crystal & symmetry & system & method & remark & result & experiment \\
\hline
ordered Sn0.875Ge0.125 & I-42m & - & PET-OMAD-S (machine-learned potential) & - & formation energy 0.01 eV per atom & - \\
Mg2CdZn2O5 (magnesium cadmium zinc oxide) & Imm2 & - & DD-r2SCANH & - & theoretical Eg (direct) 3.664 eV & - \\
TiW2C2 (titanium tungsten carbide) & Immm & - & BEEF-vdW & - & volume 11.9 Å³ per atom & - \\
ordered GaP0.8Sb0.2 & R3m & - & DFT-PBEsol & - & formation energy -0.30 eV per atom & - \\
RbK2ScBr6 (rubidium potassium scandium bromide) & R3 & - & vdW-DF2 & doubtful & directionally averaged hole effective mass (harmonic mean) 6.968 mₑ & - \\
Sc2ZnAl & P4/mmm & +1% biaxial strain in the (110) plane & r2SCAN+D3(BJ) & - & DOS within ~0.2 eV of EF 0.567 states/eV per atom; average Fermi velocity 3.871 10⁵ m/s; strain energy 2.387 meV atom⁻¹; half-trace of the in-plane stress tensor (compression negative) 1.965 GPa & - \\
Ca2AuGa3 intermetallic & Cm & - & DFT-r2SCAN & - & DOS within ~0.2 eV of EF 0.394 states/eV per atom; Drude plasma energy ħω_p averaged over directions 4.015 eV; orientation-averaged ρλ product 19.43 10⁻¹⁶ Ω m² & - \\
columbite-type MgNb2O6 & - & - & DFT-r2SCAN & - & static dielectric constant 21.7 & static permittivity = 21.7 (powder, microwave dielectric measurement) \\
AgBr4H2Rb & I222 & - & r2SCAN+D3(BJ) & - & theoretical VBM–CBM gap 3.48 eV & - \\
CaHfSe3 (calcium hafnium selenide) & P-1 & - & DFT-PBEsol & doubtful: differences from other cells or methods may come from unequal k-meshes, smearings or other settings & lowest zone-center optical phonon frequency (negative if imaginary) -37.37 cm^-1 & - \\
Ca2SiTe4 & I-42m & - & DFT-r2SCAN & - & volume 42.2 Å³ per atom & - \\
BaSrBiSbO6 & R3 & - & DFT-HSE06 & - & theoretical VBM–CBM gap 3.15 eV & - \\
zinc blende SeZn & - & -1.5% uniaxial strain along [001] & DFT-PBEsol & without LO-TO splitting & ω_max(Γ) 211 cm^-1 & unstrained SeZn (zinc blende, F-43m): highest zone-centre phonon = 205 cm⁻¹ (powder, 300 K, Raman scattering) \\
B2Ba2O6Sr & R-3m & - & DFT-PBEsol & doubtful & directionally averaged hole effective mass (harmonic mean) 1.656 mₑ & - \\
Ti3Rh & Fm-3m & - & LAK & not the ground state; doubtful: the cells may be in different spin or electronic states, so their differences needn't come from the stated change & formation energy -0.43 eV per atom & - \\
wurtzite AlSb & P63mc & -2.25% biaxial strain in the (0001) plane, other dimensions held & DFT-HSE06 & - & theoretical Eg (direct) 1.893 eV & unstrained AlSb (F-43m): smallest direct gap = 2.22 eV (300 K) \\
ZnLaAg2 intermetallic & R-3m & - & DFT-PBEsol & - & lowest zone-center optical phonon frequency (negative if imaginary) 33.14 cm^-1 & - \\
Sc2HfAlN (scandium hafnium aluminum nitride) & P4/mmm & - & DFT-PBEsol & - & volume 16.6 Å³ per atom & - \\
AgIn2Sn intermetallic & P4mm & - & DFT-r2SCAN & - & volume 23.8 Å³ per atom & - \\
Y2NiMg intermetallic & P4/mmm & - & DFT-PBEsol & doubtful & intrinsic resistivity at 300 K 27.6 μΩ-cm & - \\
V2MoSi2 (vanadium molybdenum silicide) & P4/mbm & - & rMS-RPBEl & - & DOS within ~0.2 eV of EF 0.757 states/eV per atom & - \\
BaPtZn2Si (barium platinum zinc silicide) & I4mm & - & PET-OMat-S (machine-learned potential) & without LO-TO splitting & ω_max(Γ) 271 cm^-1 & - \\
SrPdSb (strontium palladium antimonide) & P63/mmc & - & DFT-PBEsol & without LO-TO splitting & ω_max(Γ) 205 cm^-1 & - \\
Y2PdAg intermetallic & P4/mmm & +1% biaxial strain in the (110) plane & DFT-r2SCAN & - & strain component in the direction normal to (110) -0.985 % & - \\